{"formula": "LaOSbZn", "sg": "P4/nmm", "xc": "r2SCAN+rVV10", "cell volume per atom [A^3/atom]": 21.1}
{"formula": "F6FeGa", "sg": "R-3", "xc": "r2SCAN+U", "cell volume per atom [A^3/atom]": 12.1}
{"formula": "BaLaN3Nb2O3", "sg": "Pmc21", "xc": "hybrid DFT (HSE06)", "cell volume per atom [A^3/atom]": 13.7}
{"formula": "HgIn2S2", "sg": "P-3m1", "xc": "hybrid DFT (HSE06)", "cell volume per atom [A^3/atom]": 30.8}
{"formula": "zinc-blende MgSe", "sg": "F-43m", "xc": "DFT (r2SCAN)", "cell volume per atom [A^3/atom]": 26.2}
{"formula": "antimony(III) selenide", "sg": "P-3m1", "expt.": "Sb2Se3 (Pnma): volume 27.09 Å³/atom (diffraction)", "xc": "r2SCAN+rVV10", "cell volume per atom [A^3/atom]": 27.6}
{"formula": "SeTe3", "sg": "P3121", "xc": "r2SCAN+rVV10", "cell volume per atom [A^3/atom]": 32.6}
{"formula": "Au3Li5O12Ti4", "sg": "C2/m", "xc": "hybrid DFT (HSE06)", "cell volume per atom [A^3/atom]": 10.5}
{"formula": "HfN5Sc3Ti", "sg": "R3m", "xc": "DFT (r2SCAN)", "cell volume per atom [A^3/atom]": 11.0}
{"formula": "Au5K3Pd", "sg": "P-3m1", "xc": "DFT (r2SCAN)", "cell volume per atom [A^3/atom]": 22.0}
{"formula": "CsKSb", "sg": "Pnma", "xc": "r2SCAN+rVV10", "cell volume per atom [A^3/atom]": 41.9}
{"formula": "BPbSc2", "sg": "P63/mmc", "xc": "DFT-PBEsol", "cell volume per atom [A^3/atom]": 19.7}
{"formula": "alpha-PbO2", "sg": "Pbcn", "expt.": "volume 13.49 Å³/atom (diffraction)", "xc": "hybrid DFT (HSE06)", "cell volume per atom [A^3/atom]": 13.5}
{"formula": "AlBN2", "sg": "P-4m2", "xc": "hybrid DFT (HSE06)", "cell volume per atom [A^3/atom]": 8.0}
{"formula": "indium(III) antimonide", "expt.": "volume 33.98 Å³/atom (diffraction)", "xc": "r2SCAN+rVV10", "cell volume per atom [A^3/atom]": 34.8}
{"formula": "AlO4W", "sg": "Pmn21", "expt.": "AlO4W (C2/m): volume 9.78 Å³/atom (diffraction)", "xc": "DFT-PBEsol", "cell volume per atom [A^3/atom]": 10.9}
{"formula": "N4Sc3Ti", "sg": "Pm-3m", "xc": "DFT (r2SCAN)", "cell volume per atom [A^3/atom]": 10.8}
{"formula": "Be3MgTe4", "sg": "Pmn21", "xc": "HSEsol", "cell volume per atom [A^3/atom]": 24.4}
{"formula": "AuMg2Pt", "sg": "Fm-3m", "xc": "r2SCAN+rVV10", "cell volume per atom [A^3/atom]": 16.2}
{"formula": "paratellurite (tellurium(IV) oxide)", "expt.": "volume 14.66 Å³/atom (diffraction)", "xc": "hybrid DFT (HSE06)", "cell volume per atom [A^3/atom]": 15.4}
{"formula": "Ba3MgTe2S3", "sg": "P63/m", "xc": "HSEsol", "cell volume per atom [A^3/atom]": 29.5}
{"formula": "BeCo2S4", "sg": "Fd-3m", "xc": "DFT (r2SCAN)", "cell volume per atom [A^3/atom]": 14.4}
{"formula": "Co5CdIn10", "sg": "Pm", "xc": "DFT (r2SCAN)", "cell volume per atom [A^3/atom]": 20.3}
{"formula": "NbTcSi", "sg": "P-62m", "xc": "DFT (r2SCAN)", "cell volume per atom [A^3/atom]": 14.8}
{"formula": "Al3CrO6", "sg": "R3", "xc": "r2SCAN+U", "cell volume per atom [A^3/atom]": 8.8}
{"formula": "B6GaO18ScSr6", "sg": "R-3", "xc": "DFT (r2SCAN)", "cell volume per atom [A^3/atom]": 11.9}
{"formula": "HgKSbTe3", "sg": "P21/c", "xc": "DFT (r2SCAN)", "cell volume per atom [A^3/atom]": 36.0}
{"formula": "Al12Cu12Sc5", "sg": "I-43m", "xc": "DFT-PBEsol", "cell volume per atom [A^3/atom]": 14.5}
{"formula": "BeGeRu", "sg": "I4mm", "xc": "DFT (r2SCAN)", "cell volume per atom [A^3/atom]": 12.0}
{"formula": "La2O6Sr", "sg": "C2/m", "xc": "DFT (r2SCAN)", "cell volume per atom [A^3/atom]": 15.4}
{"formula": "GeMnO4", "sg": "Cmmm", "xc": "hybrid DFT (HSE06)", "cell volume per atom [A^3/atom]": 9.2}
{"formula": "CF7N", "sg": "Cm", "xc": "DFT (r2SCAN)", "cell volume per atom [A^3/atom]": 14.7}